Q: What does MEAM (force field) give for Ti2Pt3 (Cmcm) (uniaxial strain ε = +2.4% along [001])?
A: The volume is 16 A^3/atom.

Task: estimate the PET-OMAD-S (machine-learned potential) result for double perovskite Sr2AlTaO6 (Fm-3m).
Answer: volume 12 A^3/atom

Q: What does PET-MAD-S 1.6 (machine-learned potential) give for Mo16AgAu (C2/m)?
A: The volume is 16 A^3/atom.

Task: estimate the rev-vdW-DF2 result for tantalum monoarsenide (TaAs) (P-62m).
Answer: volume 20 A^3/atom

Task: estimate the PET-OMat-S (machine-learned potential) result for Ti3Co5Al2 (P4/mmm) (+2.4% biaxial strain in the (001) plane).
Answer: volume 13 A^3/atom

Task: estimate the MACE-MPA-0 (machine-learned potential) result for Hf8NiPd (P4/mmm) (uniaxial strain ε = +1% along [110]).
Answer: volume 20 A^3/atom

Q: What does r2SCAN give for NaBe4P3 (R-3m)?
A: The volume is 14 A^3/atom.

Task: estimate the PBEsol result for Fr2HfF6 (P-3m1).
Answer: volume 20 A^3/atom

Q: What does MS2 give for Sr5PbSe6 (P-31m)?
A: The volume is 31 A^3/atom.

Q: What does PBEsol give for In3GaN3Sb (Amm2)?
A: The volume is 18 A^3/atom.

Q: What does r2SCAN give for RuNi3Co3Al (R3m)?
A: The volume is 12 A^3/atom.

Task: estimate the PET-OMat-S (machine-learned potential) result for Cu3SbTe4 (Fmm2) (ordered variant in I-4).
Answer: volume 29 A^3/atom

Q: What does r²SCAN+D3(BJ) give for InGeTe3 (R-3) ((0001) in-plane biaxial strain of -4.5%)?
A: The volume is 30 A^3/atom.

Q: What does r2SCAN give for AuSb3O6 (P2/m)?
A: The volume is 15 A^3/atom.

Task: estimate the MS1 result for PdCd (Pm-3m).
Answer: volume 17 A^3/atom
Experimentally, PdCd (P4/mmm) has a volume of 16.64 Å³/atom (diffraction).

Task: estimate the r2SCAN result for U2Ir2In (P4/mbm) (remark: doubtful).
Answer: volume 21 A^3/atom

Q: What does SevenNet-0 (machine-learned potential) give for InGa6Sb5As2 (R3m)?
A: The volume is 29 A^3/atom.

Task: estimate the GFN1-xTB (tight binding) result for pyrite-type SiN2 (uniaxial strain ε = -2.4% along [001]).
Answer: volume 8 A^3/atom

Q: What does PBEsol give for ScIn2AlGaN5 (Cm)?
A: The volume is 13 A^3/atom.

Q: What does r2SCAN give for CuAl (R-3m)?
A: The volume is 13 A^3/atom.
Experimentally, CuAl (C2/m) has a volume of 14.03 Å³/atom (diffraction).

Q: What does r2SCAN give for Cu2Ag3Sn (Cmmm)?
A: The volume is 16 A^3/atom.

Q: What does r2SCAN give for LaNi2Ge2 (I4/mmm)?
A: The volume is 17 A^3/atom.

Task: estimate the BEEF-vdW result for Ti3Ni4 (I4/mmm).
Answer: volume 13 A^3/atom
Measurements on Ti3Ni4 (R-3) find a volume of 13.03 Å³/atom (293 K, diffraction).

Q: What does rev-vdW-DF2 give for Sn2PSe2 (R-3m) (uniaxial strain ε = +1.6% along [11-20])?
A: The volume is 25 A^3/atom.